Computed values

| Compound | Symmetry | measured | Method | Bulk elastic modulus [GPa] |
|---|---|---|---|---|
| Ga4AsBi3 | P-43m | - | PBEsol | 47 |
| monoclinic SnPtS4 | P2/m, monoclinic | - | rVV10 | 45 |
| orthorhombic Zr3AlO | Cmcm, orthorhombic | - | PBEsol | 147 |
| trigonal TlHgSbBr6 | P312, trigonal | - | r²SCAN | 16 |
| trigonal FrRbNaSb | P-3m1, trigonal | - | HSE06 | 10 |
| PtPd2Cu | P4/mmm | - | LDA | 237 |
| rhombohedral Rb2KAu3Sb2 | R-3m, rhombohedral | - | MACE-MPA-0 (machine-learned potential) | 22 |
| zinc-blende CdS | F-43m, cubic | CdS (P63mc): bulk modulus 60.7 GPa | PBEsol | 61 |
| tetragonal UIn | P4/mmm, tetragonal | - | PBEsol | 88 |
| tetragonal Ti2Ni4CdGa | P4/mmm, tetragonal | - | PBEsol | 165 |
| tetragonal Co2PtPd | P4/nmm, tetragonal | - | PBEsol | 235 |
| orthorhombic Hf3PAs | Cmcm, orthorhombic | - | PBEsol | 142 |